Relaxed structures from a DFT study of La on Cd's site in CdTe (F-43m)

They can include metastable forms and reference structures, such as a clean host or a free molecule. Learned potentials proposed many of the starting structures, and made any amorphous part.

A periodic cell (27 Cd and 27 Te atoms), relaxed in DD-RSH-CAM with forces of up to 0.13 eV/Å left:
54
Lattice="9.7754 0 -9.7754 0 9.7754 -9.7754 9.7754 9.7754 0" pbc="T T T"
Cd 16.288 16.292 -19.52
Te 11.4 11.38 -17.926
Te 14.654 14.614 -17.905
Te 17.922 17.914 -17.901
Cd 9.775 13.014 -16.299
Cd 13.027 16.263 -16.297
Cd 19.54 16.273 -16.279
Te 11.387 8.129 -14.656
Te 14.658 11.348 -14.668
Te 8.129 11.401 -14.657
Te 11.421 14.614 -14.67
Te 17.909 14.62 -14.674
Te 14.653 17.895 -14.673
Cd 16.275 16.26 -13.052
Cd 13.032 6.542 -13.01
Cd 9.749 9.769 -13.033
Cd 13.037 12.976 -13.037
Cd 9.807 16.293 -13.038
Te 11.404 4.865 -11.413
Te 8.127 8.106 -11.425
Te 14.663 8.147 -11.38
Te 4.895 11.401 -11.421
Te 11.385 11.376 -11.397
Te 17.926 11.387 -11.4
Te 14.653 14.621 -11.417
Te 8.166 14.67 -11.386
Te 11.426 17.915 -11.404
Cd 9.761 6.496 -9.789
Cd 6.519 9.769 -9.802
Cd 13.019 9.783 -9.751
Cd 3.251 13.014 -9.776
Cd 9.792 13.047 -9.76
Cd 16.288 13.021 -9.774
Cd 13.048 16.274 -9.785
Cd 9.77 19.524 -9.78
Te 4.895 8.129 -8.164
Te 11.397 8.107 -8.155
Te 8.155 11.376 -8.166
Te 8.138 4.865 -8.147
Te 14.652 11.401 -8.133
Te 11.419 14.659 -8.132
Cd 6.504 0.005 -6.503
Cd 3.29 3.291 -6.486
Cd 6.54 6.541 -6.519
Cd 3.24 9.74 -6.535
Cd 9.801 9.783 -6.533
Cd 6.513 12.976 -6.515
Te 4.905 4.919 -4.87
Te 8.173 8.146 -4.89
Te 11.419 11.401 -4.899
Cd 3.273 0.006 -3.27
Cd 9.778 13.021 -3.263
Cd 6.534 3.296 -3.242
Cd 6.538 9.746 -3.24
